Simulation summary

- ZrNbGe (space group I4/mmm): PBEsol ρ_calc 7.84 g cm⁻³, density of states at the Fermi energy 0.48 per eV per atom
- NF3 (space group P213), (110) surface: r2SCAN+rVV10 IP 8.8 eV
- Cs₃Mg₃TaW₃O₁₆ (space group R3c): r2SCAN+U shear modulus G 14 GPa, Young's modulus 34 GPa
- Ge2SeS (space group Pmc21): r2SCAN, over all directions electron effective mass 0.25 m_e
- PtTl₂ (space group I4/mcm): r2SCAN formation enthalpy -0.1 eV/atom
- FeNi4 (space group I4/m): PBEsol ρph(300 K) along the most conductive axis 2.25 μΩ·cm, average phonon-limited current spin polarization 96 %, magnitude of the mean phonon-limited current spin polarization 96 %, maximum spin polarization of the phonon-limited current over all directions 96 %
- SnS₂ (space group R-3m): HSE06+D3 formation enthalpy -0.5 eV/atom [lab value: SnS2 (berndtite, P-3m1): formation enthalpy = -149.8 kJ/mol (298 K)]
- Hf2N2Cl (space group P-3m1): r2SCAN, for the best-conducting or the mean polarisation energy of the first plasmon for the polarisation of highest conductivity or averaged over polarisations 2.12 eV
- Cu₂S (space group P6₁22): HSE06 formation enthalpy -0.3 eV/atom [lab value: Cu2S (orthorhombic): formation enthalpy = -79.5 kJ/mol (298 K)]
- InGaVO₄ (space group R3m): r2SCAN (remark: the magnetic order is undecided) maximum on-site magnetic moment 1.86 μB, magnetization 0.00 T, abs((N_↑ − N_↓)/(N_↑ + N_↓)) at EF 0.00 %, energy gain of the FM state over the most stable alternative spin configuration 0.0 meV per magnetic atom
- Li₅Al₁₀Nb₃V₂N₂₀ (space group P2₁): a switching path (energies and Berry phases in r2SCAN) ideal polarisation reversal field 22.2 MV/cm
- ordered Hg₀.₅Zn₀.₅Te (space group I-42d), temperature: 300: r2SCAN+rVV10 κL,c(300 K) from DFT (r2SCAN) + phonon BTE 1.12 W/m-K
- LiMg₄InSi (space group P4/mmm): r2SCAN, from the optical spectrum plasma frequency of the Drude term 2.56 eV
- BaNi₂P₈ (space group I4/mmm): r2SCAN formation enthalpy -0.3 eV/atom
- CsW2O6 (space group Fd-3m): r2SCAN ρ_calc 7.18 g cm⁻³, E_hull (compound itself excluded from the hull) 27 meV atom⁻¹, cohesive energy 6.07 eV/atom, density of states at the Fermi energy 0.49 per eV per atom
- KCaGaNF (space group P4/nmm): r2SCAN shear modulus G 34 GPa, Young's modulus 85 GPa
- VMn₂Co₃Ge₂P (space group Amm2): r2SCAN volume per atom 13 Å3/atom
- Cs₂(NO₃)(N₃) (space group Pmc2₁): r2SCAN+rVV10 net spin moment 0.0 μB/atom
- ordered In₀.₁₂₅Al₀.₈₇₅N (space group Cm): r2SCANh calculated VBM–CBM gap 4.5 eV
- Tl₂BaSnTe₄ (space group P-42₁c): HSE06 calculated VBM–CBM gap 0.8 eV
- TiWO5 (space group C2/m): r2SCAN calculated VBM–CBM gap 2.3 eV
- ordered Hg₀.₅Zn₀.₅As₂ (space group P4₁), temperature: 300: Boltzmann equation in PET-MAD, on a structure that the potential relaxed and DFT didn't average phonon thermal conductivity at 300 K from Boltzmann transport with an ML potential 2.16 W/m-K, κph at 300 K along the most thermally conductive direction, from the BTE using a machine learning potential (MLP) 2.20 W/m-K, κL along the lowest-κ direction at 300 K (MLIP, BTE) 2.15 W/m-K, ratio of κL along the most conductive direction to that along the least conductive at 300 K (Boltzmann transport, ML interatomic potential) 1.03, average isotopically pure lattice thermal conductivity at 300 K (BTE, machine-learning potential) 2.17 W/m-K, MLIP-predicted mean relative line width of the phonon modes at 300 K from the Peierls-Boltzmann equation 1.91 %
- Sb2Te3 (space group R-3m): HSE06+D3 volume per atom 30 Å3/atom [lab value: volume = 31.97 Å³/atom (302 K, diffraction)]
- Ca2Y3In3Te8 (space group R-3m), temperature: 300: r2SCAN κL along the highest-κ direction at 300 K (r2SCAN, BTE) 1.41 W/m-K, isotropic average of the lattice thermal conductivity tensor at 300 K without isotopic disorder (phonon Boltzmann equation, r2SCAN meta-GGA) 1.42 W/m-K, four-phonon contribution to the total scattering rate of heat-carrying phonons at 300 K (r2SCAN) 13 %, mean free path above which phonons carry half of the heat at 300 K (Boltzmann transport, r²SCAN) 17.2 nm, a-axis lattice thermal conductivity at 300 K (r2SCAN, phonon BTE) 1.41 W/m-K, lattice thermal cond. κ_latt ∥ b (T = 300 K, r2SCAN, Boltzmann eq.) 1.41 W/m-K